First-principles data

AgAlSnTe4 (space group #82) was studied in DFT (PBEsol), where its reciprocal of the direction-averaged inverse hole effective mass equals 0.179 m_0, its Voigt–Reuss–Hill shear modulus equals 15.02 GPa, its VRH Young's modulus equals 38.30 GPa, its second-order elastic constant C11 equals 40.09 GPa and its second-order elastic constant C12 equals 18.44 GPa.
LuMoO4Cl (space group P-1) (+1% biaxial strain in the (001) plane) was studied in r2SCAN meta-GGA, where its average volume per atom equals 17 Å³ per atom.
WNb3Se4Te4 (space group #156) was studied in HSE06 hybrid DFT, where its DOS within ~0.4 eV of EF equals 0.527 states/eV per atom.
Within DFT-LDA, Cd4SeS2Te (space group #6) is found to have an average volume per atom of 27 Å³ per atom.
In2Al3GaAs4P2 (space group #8) (at 1 GPa) was studied in HSE06 hybrid DFT, where its longest P bond length in the first coordination shell equals 2.547 Å and its ΔV/V equals -1.335 %.
Within HSE06 hybrid DFT, BaInAl (space group #139) is found to have a bulk elastic modulus of 26 GPa.
Within DFT-LDA, Sc3WO (space group #221) (on the lattice of Sc3NbO) is found to have a DOS within ~0.2 eV of EF of 0.551 states/eV per atom.
OsSi2 (space group #123) was studied in DFT (PBEsol) (remark: doubtful), where its mean Fermi speed equals 4.472 10⁵ m/s.
Within DFT (PBEsol), alpha-SnS (space group Pnma) (-2% biaxial strain in the (100) plane) (remark: doubtful: it relaxed to a cell whose proportions differ from the given one's by over 8%) is found to have an average volume per atom of 23 Å³ per atom. In the lab, unstrained SnS (Pnma) shows a volume of 24.19 Å³/atom (diffraction).
Within r2SCAN meta-GGA, Sc3SiC (space group #221) is found to have a frequency of the lowest Γ-point optical mode (negative values denote imaginary frequencies) of 178.4 cm^-1.
SrAu2Ga (space group #166) was studied in DFT (PBEsol), where its ΔHf equals -0.6 eV/atom.
CaZn2PBr3 (space group #6) was studied in PET-OMAD-S+D3(BJ) (machine-learned potential), where its bulk elastic modulus equals 36 GPa.